Simulation summary

formula  space group  system  theory  remark  result  measured
LaScTa2O8  Cm, No. 8  -1.5% [001] uniaxial strain  DFT-PBEsol  -  longest center-to-vertex distance in the Ta coordination polyhedron 2.148 Å; mean lateral strain ε_lat 0.298 %  -
MoRu  P-6m2, No. 187  under biaxial strain of -1.2% in the (0001) plane  rev-vdW-DF2  -  calculated E_gap 0.00 eV  unstrained Mo0.5Ru0.5 (alloy): band gap = 0 eV (a metal, no gap)
cubic silver(I) oxide  Pn-3m, No. 224  -  PET-OMat-S (machine-learned potential)  -  volume 18.6 Å^3/atom  volume = 17.98 Å³/atom (diffraction)
rock-salt SnAs  Fm-3m  +1.2% shear strain between [110] and [001]  DFT-PBEsol  doubtful  N(E) within ~0.2 eV of EF 0.332 states/eV per atom  -
Y6ScInN8  P2/m, No. 10  under biaxial strain of -0.5% in the (001) plane  optB88-vdW  -  calculated min. direct gap 0.540 eV  -
Cu2InScO4  P-31m, No. 162  -  PBE+U  doubtful: it includes the strain energy of another functional's geometry  ΔE relative to the P-3m1 configuration 16.97 meV per atom  -
TaVO5  Pm, No. 6  under an applied pressure of 1.5 GPa  DFT-PBE  -  hole conductivity effective mass (directional harmonic mean) 1.956 m₀  -
Ag2Cd  I4/mmm, No. 139  under biaxial strain of -0.75% in the (001) plane  DFT-PBEsol  -  volume 17.6 Å^3/atom  -
w-boron arsenide  -  under biaxial strain of +1% in the (0001) plane  WC  -  strain energy per atom 2.878 meV per atom; average of the two in-plane principal stresses (tension taken as positive) 3.720 GPa  -
alpha-MgCl2  R-3m  -  optB88-vdW  -  bulk modulus B0 24 GPa  -
potassium tetrafluoroargentate(II)  I4/mmm, No. 139  under biaxial strain of -1.5% in the (110) plane  DFT-PBEsol  -  volume 17.3 Å^3/atom  unstrained K2AgF4 (Cmce): volume = 17.95 Å³/atom (200 K, diffraction)
platinum  -  -  MEAM (force field)  -  arithmetic mean of the Voigt and Reuss shear moduli 66.23 GPa; Young's modulus E in the Hill approximation 184.6 GPa; elastic constant C11 358.6 GPa; elastic constant C12 254.6 GPa; elastic constant C44 77.83 GPa  shear modulus = 60.4 GPa (polycrystal), Young's modulus = 168 GPa (isotropic), C11 = 347 GPa (fcc), C12 = 251 GPa (fcc), C44 = 76 GPa (fcc)
InScN2  P3m1, No. 156  under an applied pressure of 6 GPa  DFT-PBEsol  -  calculated E_gap 1.55 eV  -
BaSrHf2O6  Fm-3m, No. 225  -  DFT-PBEsol  -  volume 14.1 Å^3/atom  -
Ba2CrAlO5  Imma, No. 74  -  PBE+U  -  maximum atom-resolved spin moment 2.930 μ_B  -
Cu6AlGa  Pmm2  on the lattice of Cu6AlSn  optB88-vdW  -  N(E) within ~0.2 eV of EF 0.332 states/eV per atom  -